At the PBE level, Cu3AsS4 [P-43m, cubic] shows a mean atomic volume of 24 Å³ per atom. In the lab, Cu3AsS4 (Pmn21) shows a volume of 18.27 Å³/atom (diffraction). According to PBEsol, ordered Ga0.5Al1.5O3 [Cm, monoclinic] (+0.75% biaxial strain in the (001) plane) has a mean atomic volume of 10 Å³ per atom. At the PBE level, Ir2NbHfO8 [C2/m, monoclinic] (-1% uniaxial strain along [001]) shows a mean atomic volume of 12 Å³ per atom. According to PBEsol, rock-salt vanadium(IV) carbide [Fm-3m, cubic] has a mean atomic volume of 9 Å³ per atom. Measurements on it find a volume of 9.14 Å³/atom (diffraction).